formula & space group & case & method & result & lab value \\
\hline
Ag$_{3}$Sn & No. 187 & - & LDA & density of states within about 0.4 eV of the Fermi level 0.282 states/eV per atom & - \\
CaCH$_{2}$O$_{3}$Cl & No. 12 & Se atom occupying a Cl lattice site (SeCl), on 1 of 4 sublattice sites & r²SCAN & lattice constant a 9.905 Å; lattice constant b 7.309 Å; lattice constant c 6.918 Å; mean distance from the doped site to its 2 nearest neighbours 2.246 Å; change in volume per atom 1.637 % & - \\
(001)-oriented MgHf$_{2}$O$_{5}$ surface & No. 63 & 15.5 Å thick & r²SCAN & electron affinity 1.4 eV & - \\
2H-WTe$_{2}$ & - & - & B3LYP & calculated band gap 1.7 eV & WTe2 (1T'): band gap 0.06 eV (monolayer, film, epitaxial, approximate, spin-orbit gap, STS and ARPES) \\
Fe3Co2Al & P4/mmm & (110) surface, 5.9 Å film & r²SCAN & calculated band gap 0.0 eV & - \\
Sb2S3 & C2/m & sheet, 1 layer & PBE+D3(BJ) & calculated band gap 1.4 eV & bulk Sb2S3 (orthorhombic, Pnma): band gap 1.7 eV (300 K) \\
KLaTi$_{2}$O$_{6}$ & No. 123 & N atom occupying an O lattice site (NO) (site 2 of 3), 4.17% N-doped & LDA & net spin moment of the cell 1 μB; largest spin moment on one atom 0.364 μB & - \\
Ta$_{2}$O$_{5}$ & No. 65 & - & GLLB-SC & calculated smallest direct gap 5.017 eV & Ta2O5 (Amm2): band gap 4.0 eV (powder, diffuse reflectance) \\
Ge$_{6}$SiC & No. 156 & - & PBEsol & density of states within about 0.4 eV of the Fermi level 0.104 states/eV per atom & - \\
Ti3Co3GeSi2 & P-62m & Sb substituting for Si, 16.7% Sb & optB86b-vdW & density of states within about 0.4 eV of the Fermi level 0.772 states/eV per atom & - \\
(0001)-oriented WPb$_{2}$ surface & No. 180 & 7.6 Å thick & PET-MAD-S 1.6 (machine-learned potential) & surface energy 0.6 J/m2 & - \\
(100)-oriented Ba$_{2}$Sb surface & No. 139 & 7.9 Å thick & PBE & density of states within about 0.2 eV of the Fermi level 0.812 states/eV per atom & - \\